First-principles data

hexagonal Pt₂Si (P6₃/mmc) was studied in r2SCAN, where its near-Fermi-level density of states (DOS, window half-width ≈ 0.2 eV) equals 0.355 states/eV per atom.
cubic PdS₂ was studied in PBEsol (remark: doubtful: it includes the strain energy of another functional's geometry), where its energy per atom referenced to the Pbca structure equals 10.19 meV atom⁻¹.
Within PBE, monoclinic ordered AlTe₀.₅Se₀.₂₅S₀.₂₅ (Pm) (+1% biaxial strain in the (100) plane, other dimensions held) is found to have a conduction-band effective mass of 0.61 m0.
orthorhombic NiSi (Pmmn) was studied in PBEsol, where its mean atomic volume equals 11.3 A^3/atom. In experiments on NiSi (Pnma), the volume is 12.15 Å³/atom (diffraction).
Within HSEsol, orthorhombic ordered Hf₀.₂₅Zr₀.₅Ti₀.₂₅O₂ (C222) is found to have a theoretical min. direct gap of 4.572 eV.
Sc2AlN3 (P-3m1) was studied in PET-OMat-S (machine-learned potential), where its c44 equals 128.2 GPa, its ν (Hill average) equals 0.232, its polycrystalline longitudinal elastic wave velocity vl equals 9.648 km s⁻¹, its transverse acoustic velocity vT in polycrystalline form equals 5.702 km s⁻¹ and its Debye temperature ΘD from the average sound velocity equals 858.8 K.
Within LDA, Li7TaO6 (R3) (+4.5% uniaxial strain along [0001]) (remark: doubtful) is found to have a mh* (harmonic average over directions) of 7.402 m0.
Within PBE, Ga3AlN4 (R-3m) (+1.5% biaxial strain in the (0001) plane) is found to have a conduction-band effective mass of 0.25 m0.
cubic Mo (Im3̄m) was studied in PBEsol, where its near-Fermi-level density of states (DOS, window half-width ≈ 0.2 eV) equals 0.622 states/eV per atom, its mean magnitude of the group velocity on the Fermi surface equals 8.047 10⁵ m/s, its GH equals 128.8 GPa, its polycrystalline Young's modulus (Hill) equals 335.2 GPa, its c11 equals 497.8 GPa and its c12 equals 171.6 GPa. As measured, it has a shear modulus of 116 GPa (bcc), a Young's modulus of 329 GPa (bcc), a C11 of 463.7 GPa (single crystal, 273 K) and a C12 of 172.7 GPa (single crystal).
Within PBE0, monoclinic P₄S₅ (P2₁/m) is found to have a theoretical VBM–CBM gap of 4.04 eV.
Within LAK, monoclinic ordered Hf₀.₄Zr₀.₆O₂ (C2/m) (remark: doubtful) is found to have a mh* (harmonic average over directions) of 0.718 m0.
trigonal ordered Cd₀.₂₅Zn₀.₇₅S₀.₅Se₀.₅ (P3m1) was studied in LDA+U, where its theoretical min. direct gap equals 0.479 eV.